We ran DFT-PBE on a neutral missing O atom (v_O) (site 6 of 6) in MgO3Zn2 [P3m1] (48 atoms/cell) and found that its calculated widest band gap in the vicinity of the Fermi level is 0.819 eV and its calculated gap between the highest occupied and lowest unoccupied levels is 0.819 eV. As measured, MgO3Zn2 (alloy, P63mc) has a band gap of 3.99 eV (film, optical transmission).

We ran DFT-PBE on a neutral missing Sc atom (v_Sc) (site 2 of 2) in InN4Sc3 [I4/mmm] (32 atoms/cell) (remark: doubtful: the moment doesn't fit the electron count, so bands are partly filled on this k-mesh) and found that its calculated widest band gap in the vicinity of the Fermi level is 0.742 eV and its calculated gap between the highest occupied and lowest unoccupied levels is 0.000 eV.

We ran DFT-HSE06 on MgCd2ZnSe4 [R3m] and found that its calculated widest band gap in the vicinity of the Fermi level is 2.023 eV and its calculated gap between the highest occupied and lowest unoccupied levels is 2.023 eV.

We ran PBE0 on a neutral Se interstitial (Se_i) in GeSSeSn [R3m] (28 atoms/cell) and found that its calculated widest band gap in the vicinity of the Fermi level is 1.211 eV and its calculated gap between the highest occupied and lowest unoccupied levels is 1.211 eV.

When a neutral missing Se atom (v_Se) (site 4 of 7) in Ge7SSe7Sn [Pm] (32 atoms/cell) is calculated with HSEsol, the calculated widest band gap in the vicinity of the Fermi level is 1.010 eV and the calculated gap between the highest occupied and lowest unoccupied levels is 1.010 eV.

When a neutral missing S atom (v_S) in Ga3InSSe3 [P3m1] (32 atoms/cell) is calculated with PBE+D3(BJ), the calculated widest band gap in the vicinity of the Fermi level is 0.224 eV and the calculated gap between the highest occupied and lowest unoccupied levels is 0.191 eV.

When cadmium sulphide [P-3m1] is calculated with B3LYP, the calculated widest band gap in the vicinity of the Fermi level is 2.011 eV and the calculated gap between the highest occupied and lowest unoccupied levels is 2.011 eV. In experiments on CdS (phase not stated), the band gap is 2.42 eV (direct, bulk).

We ran DFT-PBEsol on substitutional Al on the Si site (Al_Si) in stishovite (silica) (sublattice concentration 1/8) and found that its calculated widest band gap in the vicinity of the Fermi level is 5.352 eV and its calculated gap between the highest occupied and lowest unoccupied levels is 0.000 eV. Experimentally, undoped SiO2 (P42/mnm) has an optical gap of 8.75 eV (single crystal, 290 K, optical absorption threshold).

When a neutral missing O atom (v_O) in ilmenite-type zinc metatitanate (40 atoms/cell) is calculated with HSEsol (remark: doubtful), the calculated widest band gap in the vicinity of the Fermi level is 2.250 eV. Measurements on undoped ZnTiO3 (R-3) find a band gap of 3.1 eV.

When a neutral F interstitial (F_i) in 4H-silicon carbide (32 atoms/cell) is calculated with PW91, the calculated widest band gap in the vicinity of the Fermi level is 2.142 eV and the calculated gap between the highest occupied and lowest unoccupied levels is 0.000 eV. Measurements on undoped SiC (4H, P63mc) find a band gap of 3.23 eV (approximate).

We ran DFT-PBEsol on a neutral missing Al atom (v_Al) in AlGaO6Sc2 [R3] (40 atoms/cell) and found that its calculated widest band gap in the vicinity of the Fermi level is 4.071 eV and its calculated gap between the highest occupied and lowest unoccupied levels is 0.000 eV.

We ran DFT-PBEsol on substitutional Hf on the Si site (Hf_Si) in O8SiZr3 [P-43m] (sublattice concentration 1/4) and found that its calculated widest band gap in the vicinity of the Fermi level is 3.960 eV and its calculated gap between the highest occupied and lowest unoccupied levels is 3.960 eV.

When a 2D sheet of In2SSe is calculated with HSE06@PBE, the calculated widest band gap in the vicinity of the Fermi level is 2.353 eV and the calculated gap between the highest occupied and lowest unoccupied levels is 2.353 eV.

We ran DFT-PBE on neutral antisite As on the P sublattice (As_P) (site 1 of 3) in a sheet of AsPSi2 (36 atoms/cell) (remark: doubtful) and found that its calculated widest band gap in the vicinity of the Fermi level is 1.756 eV and its calculated gap between the highest occupied and lowest unoccupied levels is 1.756 eV.

When a 2D sheet of MoSSe is calculated with DFT-HSE06, the calculated widest band gap in the vicinity of the Fermi level is 2.112 eV and the calculated gap between the highest occupied and lowest unoccupied levels is 2.112 eV.

We ran DFT-PBE on GeO2 [I41/amd] and found that its calculated widest band gap in the vicinity of the Fermi level is 2.419 eV and its calculated gap between the highest occupied and lowest unoccupied levels is 2.419 eV. In experiments on GeO2 (rutile, P42/mnm), the band gap is 4.68 eV.